Simulation summary

potassium metazirconate [C2/m] by r²SCAN → m_e* 1.14 m_0
PaZn3 [P63/mmc] by r²SCAN → ΔH_f -0.06 eV/atom
Na3TeF [P63/mmc] by r2SCAN, of the electrons alone, at long wavelengths → refractive index n 1.938, refractive index anisotropy (Δn) 0.060
Ba7PbCl16 [Pm] by r2SCAN+rVV10 → total magnetic moment per atom 0.00 μB/atom
Cs1 Cu1 Mg1 S2 [I-4m2] by r2SCAN+rVV10 → ΔH_f -1.23 eV/atom
Nb5 Se16 Sn6 [C2] by r2SCAN+rVV10 → volumetric mass density 6.21 g cm⁻³, decomposition energy ΔE_d (compound minus competing phases) 8 meV/atom, cohesive energy (E_coh) 4.39 eV/atom, DOS(E_F) 0.42 per eV per atom
Ir3 Li7 Lu2 [P4/mmm] by r²SCAN → volumetric mass density 7.50 g cm⁻³, decomposition energy ΔE_d (compound minus competing phases) 67 meV/atom, cohesive energy (E_coh) 3.76 eV/atom, DOS(E_F) 0.32 per eV per atom
Bi1 Hg1 Mg1 Na1 [F-43m] by r²SCAN → decomposition energy ΔE_d (compound minus competing phases) 72 meV/atom
Br1 Rh1 S1 [Pmmn] by r2SCAN+rVV10 → ΔH_f -0.58 eV/atom
Ba1 Na1 Sb1 [P6_3/mmc] by GGA-PBE → ΔH_f -0.83 eV/atom
Bi1 Li2 Na1 O4 [Cmmm] by PBEsol, with polar phonons by Feynman's polaron → Fröhlich polaron mass for electrons 0.614 m_0
Bi1 La1 Po1 [P4/nmm] by r2SCAN+rVV10 → total magnetic moment per atom 0.00 μB/atom
Ba5 Ga1 [P-62m] by r²SCAN → volume 49.9 Å³/atom
digallium trisulfide [Cmc2_1] by r2SCAN+rVV10 (remark: without LO-TO splitting) → ω_max(Γ) 408 cm-1; vs expt.: Ga2S3 (Cc): highest zone-centre phonon = 411 cm⁻¹ (powder, infrared spectroscopy)
In1 S4 Sn2 Tl1 [C2/m] by r2SCAN+rVV10 → ΔH_f -0.61 eV/atom
Ba1 Cu2 P2 [I4/mmm], wavelength: 800, thickness: 10 by GGA-PBEsol → smallest principal plasma frequency ħω_p 3.87 eV, principal plasma energy ratio ħω_p,mid/ħω_p,max 1, width of the transparency window above the lowest plasmon 0.00 eV, spectral reflectance at 800 nm 60 %, plasmonic figure of merit −ε′/ε″ at 800 nm 1.35, lightness in CIE L*a*b* colour space 60
Cl1 I1 Zn1 [Cmc2_1] by r²SCAN → ΔH_f -1.05 eV/atom
Ti(SCN)2Cl2 [P-1] by r2SCAN+D4 → volume 21.9 Å³/atom
Ge1 Ti1 Y1 [P4/nmm] by r²SCAN → spin polarization P of the electric current (P < 0 for minority spin) -15 %, smallest unscreened plasma frequency for any polarisation direction 1.73 eV, ħω_p (largest principal component) 3.22 eV, ρλ 26.9 10⁻¹⁶ Ω m², resistivity–mean free path product along the most favorable axis 20.8 10⁻¹⁶ Ω m², highest ρλ among the transport axes 64.2 10⁻¹⁶ Ω m²
KNaBaH4 [I4mm] by rev-vdW-DF2 → total magnetic moment per atom 0.00 μB/atom
dimercury oxide [C2/c] by r²SCAN → m_h* along the heaviest direction 2.27 m_0, energy separation between the highest and second-highest valence bands at the VBM k-point 0.98 eV, smallest splitting between the lowest and next conduction bands near the conduction band minimum 2.02 eV, minimum splitting between the top two valence bands near the VBM 0.49 eV, magnitude of the exchange splitting of the conduction band edge 0.00 eV, absolute VBM offset between spin channels 0.00 eV
antimony selenide iodide [Pnma] by r2SCAN+rVV10 → m*_DOS,e 1.03 m_0, m*_e along the lightest axis 0.20 m_0, heaviest principal electron mass 1.02 m_0, vertical energy gap from the conduction band edge to the next band up 0.11 eV, density of states effective mass of holes m_dh 3.58 m_0, m_h* along the lightest direction 0.92 m_0
B2 F7 Rb1 [Cm] by r2SCAN+rVV10 → volume 13.7 Å³/atom
sodium lanthanum disulfide [I4_1/amd] by r²SCAN → calculated E_gap 2.79 eV